First-principles data

| compound | symmetry | case | method | remark | result | observed |
|---|---|---|---|---|---|---|
| TiNbAl2 | P4/mmm, tetragonal | 3 + 3 superlattice | HSE06 | doubtful | DOS near E_F (about ±0.4 eV) 0.444 states/eV per atom; shear modulus (VRH average) 81.54 GPa; aggregate Young's modulus Y (VRH) 204.8 GPa; ν (Hill average) 0.256; longitudinal acoustic velocity (polycrystalline average) 7.080 km s⁻¹; shear sound speed (polycrystalline) 4.057 km s⁻¹ | - |
| CaIrO3-type sodium zinc fluoride | - | - | r²SCAN | doubtful: it includes the strain energy of another functional's geometry | formation energy from the elements -2.74 eV per atom | NaZnF3 (Pnma): formation enthalpy = -1341 kJ/mol (powder, 298 K, quantitative DTA of the reaction NaF + ZnF2) |
| Pb3SnSe2Te2 | Cm, monoclinic | - | r2SCAN+rVV10 | - | threshold energy for strong absorption (10 per micrometer) 1.359 eV; reflectivity at 589 nm 59.04 %; 589 nm refractive index 5.996; imaginary part of the refractive index at 589 nm 3.100; 193 nm refractive index 1.094; imaginary part of the refractive index at 193 nm 1.537 | - |
| Y4Ru2Zn2BC | Pmma, orthorhombic | 2 + 2 superlattice | r²SCAN | - | formation energy from the elements -0.42 eV per atom | - |
| MoAsP | Pca2_1, orthorhombic | 2 + 2 superlattice | r²SCAN | - | average volume per atom 15.9 Å^3/atom | - |
| CsRbKCu3AsP | R3m, rhombohedral | 2 + 2 superlattice | r²SCAN | - | average volume per atom 27.4 Å^3/atom | - |
| scheelite-type BaWO4 | I41/a | - | r²SCAN | doubtful | average electron effective mass 1.72 m₀ | - |
| Cd2TeSSe4 | C2/m | 1 + 1 superlattice | LDA | - | DOS near E_F (about ±0.4 eV) 0.230 states/eV per atom | - |